How well do first-principles methods describe mawbyite (PbFe2(AsO4)2(OH)2)?

Volume. Calculations give 11.57 Å³/atom with r2SCAN meta-GGA, 11.62 Å³/atom with r²SCAN+U, 12.05 Å³/atom with DFT (PBE) and 12.08 Å³/atom with PET-OMat-S (machine-learned potential). Experiment gives 11.50 Å³/atom (diffraction).